{"compound": "TaRh2Al", "space_group": "I4/mmm", "method": "PBEsol", "formation energy from the elements [eV/atom]": -0.8}
{"compound": "LaZrPt2Ge2", "space_group": "P-3m1, #164", "method": "MS-B86bl", "DOS within ~0.2 eV of EF [states/eV per atom]": 0.476}
{"compound": "RhPt3Zn4", "space_group": "P4/mmm, #123", "system": "+4.5% shear strain between [100] and [001]", "method": "GAM", "DOS within ~0.2 eV of EF [states/eV per atom]": 0.224, "strain energy [meV atom⁻¹]": 11.19, "σ_shear [GPa]": 5.435}
{"compound": "Ti3Ag", "space_group": "Pm-3n, #223", "system": "-2% biaxial strain in the (001) plane", "method": "r2SCAN", "average volume per atom [Å³ per atom]": 16, "measured": "unstrained Ti3Ag (P4/mmm): volume 17.31 Å³/atom (diffraction)"}
{"compound": "Na2N3Br", "space_group": "P4/mbm, #127", "method": "HSE06", "average volume per atom [Å³ per atom]": 17}
{"compound": "Ag2InGaF6", "space_group": "C2/m, #12", "method": "HSE06", "formation energy from the elements [eV/atom]": -1.9}
{"compound": "Hf3NbS8", "space_group": "P-3m1, #164", "method": "rVV10", "DOS within ~0.4 eV of EF [states/eV per atom]": 0.347, "isotropic shear modulus μ (Hill approximation) [GPa]": 26.75, "polycrystalline Young's modulus (Hill) [GPa]": 65.83, "single-crystal elastic constant C11 [GPa]": 136.9, "single-crystal elastic constant C12 [GPa]": 25.18, "single-crystal elastic constant C13 [GPa]": 11.63}
{"compound": "SrPt3In2", "space_group": "P6/mmm, #191", "method": "rev-vdW-DF2", "softest optical mode frequency at q = 0 (negative if unstable) [cm⁻¹]": -54.73}
{"compound": "BaFe2C2", "space_group": "I4/mmm", "system": "+1.5% biaxial strain in the (001) plane", "method": "r2SCAN", "average volume per atom [Å³ per atom]": 14}
{"compound": "lead(IV) sulfide", "space_group": "Pnnm, #58", "system": "on the lattice of PbSe2", "method": "PBEsol", "calculated min. direct gap [eV]": 0.788}
{"compound": "NaMgAsO4", "space_group": "I-4, #82", "system": "at 20 GPa", "method": "r²SCAN+D3(BJ)-ATM", "remark": "without LO-TO splitting", "ω_max(Γ) [cm⁻¹]": 901}
{"compound": "TaPt5", "space_group": "Cmmm, #65", "system": "at 8 GPa", "method": "HSE06", "remark": "without LO-TO splitting", "ω_max(Γ) [cm⁻¹]": 195}
{"compound": "GaAlS2Se", "space_group": "Cm, #8", "system": "-0.5% biaxial strain in the (100) plane", "method": "r2SCAN", "softest optical mode frequency at q = 0 (negative if unstable) [cm⁻¹]": 91.72, "mean electronic dielectric constant ε∞": 5.308, "polarization-averaged long-wavelength refractive index": 2.304}
{"compound": "Cd3Mg2SeTe4", "space_group": "I-4m2", "system": "at 2 GPa", "method": "PBEsol", "remark": "without LO-TO splitting", "ω_max(Γ) [cm⁻¹]": 277}
{"compound": "RbCN", "space_group": "Pmmn, #59", "method": "revPBE0", "average volume per atom [Å³ per atom]": 28}
{"compound": "TiMoNiAl", "space_group": "F-43m, #216", "method": "r2SCAN", "remark": "without LO-TO splitting", "ω_max(Γ) [cm⁻¹]": 324}
{"compound": "SiGe", "space_group": "P63mc", "method": "r2SCAN", "calculated density [g/cc]": 3.927, "average nearest-neighbour interatomic distance [Å]": 2.397, "cell parameter a [Å]": 3.913, "unit-cell parameter c [Å]": 12.85, "average distance from the Si site to its 4 nearest neighbors [Å]": 2.400}
{"compound": "beta-gallium oxide", "system": "at 5 GPa", "method": "HSE06", "calculated min. direct gap [eV]": 4.358, "measured": "Ga2O3 (β, C2/m) at ambient pressure: smallest direct gap 4.9 eV (ARPES)"}
{"compound": "Zn4SnSiO8", "space_group": "I-4, #82", "method": "r2SCAN", "calculated electronic band gap [eV]": 2.4}
{"compound": "ZrTiZnGa", "space_group": "I-4m2, #119", "method": "PBEsol", "average volume per atom [Å³ per atom]": 16}
{"compound": "niobium nitride", "space_group": "Pm-3m, #221", "system": "on the lattice of NbO", "method": "PBEsol", "softest optical mode frequency at q = 0 (negative if unstable) [cm⁻¹]": 173.2}
{"compound": "NbB4", "space_group": "P6_3/mmc, #194", "method": "HSE06", "calculated electronic band gap [eV]": 0.0}
{"compound": "ReIr3", "space_group": "P6_3/mmc, #194", "method": "WC", "calculated electronic band gap [eV]": 0.0}
{"compound": "MgLi2SnTe4", "space_group": "I-4, #82", "system": "at 2 GPa", "method": "TASK", "calculated min. direct gap [eV]": 2.369}